First-principles data

Q: What does DFT-PBEsol give for IrCo5 in No. 65 (uniaxial [100] strain of -2%)?
A: The longest center-to-vertex distance in the Co coordination polyhedron is 2.549 Å and the average strain perpendicular to the loading direction is 0.780 %.

Task: estimate the PET-OMat-S (machine-learned potential) result for PbSnS2 in No. 123.
Answer: cell volume per atom 26 Å³/atom

Task: estimate the PET-OMAD-S (machine-learned potential) result for HfMoCN in No. 156.
Answer: C44 129.4 GPa, Poisson's ratio (Voigt–Reuss–Hill average) 0.255, longitudinal wave velocity of the polycrystalline aggregate 6.567 km s⁻¹, polycrystalline shear wave velocity 3.765 km s⁻¹ and elastic-constant Debye temperature TD 560.4 K

Task: estimate the DFT-PBEsol result for MnGa2GeO6 in P-6m2.
Answer: formation energy from the elements -1.6 eV atom⁻¹

Task: estimate the MACE-MPA-0 (machine-learned potential) result for LaBiAl2O6 in No. 121.
Answer: formation energy from the elements -2.8 eV atom⁻¹

Q: What does DFT (r2SCAN) give for Fe2Se3O9 in No. 176 (uniaxial [0001] strain of -1.5%) (remark: not the ground state)?
A: The electron effective mass m* is 1.86 m₀.

Q: What does DFT-PBEsol give for LaYHf2O7 in No. 74 (+1% biaxial strain parallel to (100), zero out-of-plane strain)?
A: The direction-averaged hole mass mh (harmonic mean) is 0.728 m₀ and the mean in-plane normal stress in the tension-positive convention is 4.146 GPa.

Q: What does vdW-DF-cx give for AuCuSn8 in No. 21 (uniaxial [010] strain of +1.6%)?
A: The strain energy is 0.691 meV/atom and the uniaxial stress (tension positive) is 0.561 GPa.

Q: What does DFT-PBEsol give for rock-salt BeS?
A: The cell volume per atom is 12 Å³/atom.

Q: What does SevenNet-l3i5 (machine-learned potential) give for Ge5Si7 in P3m1?
A: The bulk modulus K is 82 GPa.

Task: estimate the PBE+D3(BJ) result for CdTeMoO6 in P-421m.
Answer: unit cell dimension a 5.298 Å, length of lattice vector c 9.085 Å, density 5.626 g cm⁻³, average distance from each atom to its closest neighbor 1.875 Å, shortest Mo–neighbor distance in the first coordination shell 1.724 Å and longest center-to-vertex distance in the Mo coordination polyhedron 1.867 Å
Experiment gives it a = 5.284, c = 9.059 Å (powder X-ray diffraction) and a density of 5.682 g/cm³ (tetragonal, X-ray density).

Task: estimate the DFT (r2SCAN) result for TiTaRu2 in No. 123 ((001)-plane biaxial strain: +1%).
Answer: unit cell dimension a 3.126 Å, length of lattice vector c 6.208 Å, density 11.80 g cm⁻³, average distance from each atom to its closest neighbor 2.690 Å, shortest Ru–neighbor distance in the first coordination shell 2.679 Å and longest center-to-vertex distance in the Ru coordination polyhedron 3.182 Å

Q: What does EAM (force field) give for fcc Pt?
A: The longitudinal wave velocity of the polycrystalline aggregate is 4.111 km s⁻¹, the polycrystalline shear wave velocity is 1.700 km s⁻¹ and the elastic-constant Debye temperature TD is 231.8 K.
When it is measured, the longitudinal speed of sound is 4080 m/s (fcc, 293 K), the transverse speed of sound is 1730 m/s, or 1.73 km/s (293 K) and the Debye temperature is 234 K (0 K).

Task: estimate the DFT (LDA) result for NbNH in No. 31 (remark: doubtful: it includes the strain energy of another functional's geometry).
Answer: formation energy from the elements -0.8 eV atom⁻¹

Q: What does DFT (LDA) give for Sn3SSeTe in No. 156?
A: The minimum optical phonon frequency ω_min at the Γ point (imaginary modes negative) is 49.81 cm⁻¹.

Q: What does PET-OMat-S (machine-learned potential) give for Hf3Ag3Sn2 in No. 99?
A: The formation energy from the elements is -0.2 eV atom⁻¹.

Task: estimate the rev-vdW-DF2 result for Sn2CGe in No. 187.
Answer: formation energy from the elements 1.1 eV atom⁻¹

Q: What does DFT (LDA) give for Os2CdZn4Ga in R-3m (at 8 GPa)?
A: The mean density of states in a window of roughly ±0.2 eV centred on EF is 0.341 states/eV per atom.

Q: What does PBEsol+D3(BJ) give for CuInC2O6 in No. 148 ((0001)-plane biaxial strain: +2.25%)?
A: The strain energy is 6.035 meV/atom and the mean in-plane normal stress in the tension-positive convention is 4.207 GPa.

Task: estimate the GW (G0W0@PBE) result for ordered GaTe0.5Se0.5 in No. 186 (remark: doubtful: the step to a band edge, which was taken from another method's bands, may not hold here).
Answer: calculated band gap 0.8 eV
In experiments on GaTe0.5Se0.5 (alloy, monoclinic, C2/m), the band gap is 1.8 eV (nanostructure, photoluminescence).

Task: estimate the HSE06@PBE result for Cd5ZnSSe5 in Cm (+1.2% uniaxial strain along [010]).
Answer: calculated band gap 1.5 eV

Q: What does DFT-PBE give for ordered CoPdGe0.5Si1.5 in No. 6?
A: The formation energy from the elements is -0.4 eV atom⁻¹.

Q: What does WC+SOC give for Mo2Cr in P-3m1?
A: The mean density of states in a window of roughly ±0.2 eV centred on EF is 0.997 states/eV per atom.

Q: What does RPBE give for MnCo2Ni in Pmm2?
A: The net magnetic moment μ is 1.6 μB/atom.

Task: estimate the DFT-PBEsol result for ErNbC2 in No. 166.
Answer: density 9.477 g cm⁻³, average distance from each atom to its closest neighbor 2.280 Å, unit cell dimension a 3.239 Å, length of lattice vector c 16.44 Å and ⟨d⟩ from the Er site to its 6 NNs 2.403 Å

Q: What does DFT (LDA) give for Sc2Ge2Se2S3 in No. 156?
A: The cell volume per atom is 20 Å³/atom.

Task: estimate the DFT-PBEsol result for ordered Mg0.5Zn0.5In2O4 in No. 216.
Answer: formation energy from the elements -1.8 eV atom⁻¹

Task: estimate the DFT-PBEsol result for ordered CaZr0.5Ti0.5O3 in No. 38 (lattice fixed to that of Pb2ZrTiO6) (remark: without LO-TO splitting).
Answer: ω_max(Γ) 752 cm⁻¹

Task: estimate the PBE+D3(BJ) result for CaMg3H8 in Immm (at 1.5 GPa).
Answer: cell volume per atom 11 Å³/atom

Q: What does CHGNet 0.3.0 (machine-learned potential) give for Ge5Sn in No. 119 (uniaxial [001] strain of +1.5%) (remark: doubtful: it relaxed to a cell whose proportions differ from the given one's by over 8%)?
A: The cell volume per atom is 26 Å³/atom.

Q: What does PBE+D3 give for Ca2CdGe in No. 69?
A: The mean density of states in a window of roughly ±0.4 eV centred on EF is 0.378 states/eV per atom.

Q: What does PBE+D3(BJ) give for BiSbSe2I2 in No. 31 ((010)-plane biaxial strain: -2.25%)?
A: The cell volume per atom is 30 Å³/atom.